DFT results

TiTaC2 [R-3m]; the RPA on the bulk modulus (on r2SCAN's orbitals); B<sub>0</sub> (RPA): 295 GPa
Cr2B [I4/mcm]; the RPA on the bulk modulus (on r2SCAN's orbitals); B<sub>0</sub> (RPA): 279 GPa
scheelite ZrGeO<sub>4</sub>; the RPA on the bulk modulus (on r2SCAN's orbitals); B<sub>0</sub> (RPA): 236 GPa; vs lab value: bulk modulus 238 GPa (high-pressure angle-dispersive powder X-ray diffraction)
Ba3(AsO4)2 [R-3m]; the RPA on the bulk modulus (on r2SCAN's orbitals); B<sub>0</sub> (RPA): 82 GPa